{"compound": "Hf3Zr3PtNi", "space_group": "R3, #146", "method": "PET-OMat-S (machine-learned potential)", "average volume per atom [A^3/atom]": 19.7}
{"compound": "Al2GaP2As", "space_group": "I4mm, #107", "system": "+1.5% equibiaxial strain in (110)", "method": "MS-PBEl", "average volume per atom [A^3/atom]": 17.5}
{"compound": "Nb4VRh5", "space_group": "P4/mmm, #123", "method": "PBEsol", "average volume per atom [A^3/atom]": 14.9}
{"compound": "TiMoSe4", "space_group": "Cm, #8", "method": "HSE06+D3(BJ)", "average volume per atom [A^3/atom]": 19.2}
{"compound": "Cd6Cu", "space_group": "R-3", "method": "PBEsol", "remark": "doubtful: it relaxed to a cell whose proportions differ from the given one's by over 8%", "average volume per atom [A^3/atom]": 19.3}
{"compound": "AsS", "space_group": "C2/c", "method": "MACE-MPA-0+D3(BJ) (machine-learned potential)", "average volume per atom [A^3/atom]": 24.6, "measured": "volume 25.21 Å³/atom (diffraction)"}
{"compound": "Sc2FeZn4Ge2", "space_group": "I4/mmm, #139", "system": "ferromagnetic configuration", "method": "PBEsol", "average volume per atom [A^3/atom]": 16.4}
{"compound": "tetragonal YC2", "space_group": "I4/mmm, #139", "system": "+1% strain applied along the [110] axis", "method": "PET-OMat-S (machine-learned potential)", "average volume per atom [A^3/atom]": 14.1, "measured": "unstrained YC2 (I4/mmm): volume 13.95 Å³/atom (diffraction)"}
{"compound": "Hf2Co6B", "space_group": "Fm-3m, #225", "system": "-1.5% equibiaxial strain in (001)", "method": "PBEsol", "average volume per atom [A^3/atom]": 11.2}
{"compound": "ZrTiGe2O8", "space_group": "I-4, #82", "system": "+2.4% equibiaxial strain in (001)", "method": "PBEsol", "average volume per atom [A^3/atom]": 10.2}
{"compound": "Co4Fe3Ni", "space_group": "P-4m2, #115", "method": "SevenNet-l3i5 (machine-learned potential)", "average volume per atom [A^3/atom]": 10.9}
{"compound": "BaCaZn2", "space_group": "R3m, #160", "method": "PET-MAD-S 1.6 (machine-learned potential)", "average volume per atom [A^3/atom]": 33.9}